We ran mBEEF on the (110) surface plane of ScRu₂Bi (No. 225) (film thickness 4.5 Å) and found that its calculated Eg is 0.0 eV. We ran HSE on Sc₂Cd (No. 69) and found that its calculated Eg is 0.0 eV. We ran MS1 on the (100) surface of BaIrCu (C2/m) (5.3 Å film) and found that its calculated Eg is 0.0 eV. When 2H-GaSb is calculated with BEEF-vdW, the calculated Eg is 0.0 eV. Experimentally, GaSb (P63mc) has a band gap of 0.84 eV (nanostructure, monochromated valence EELS onset).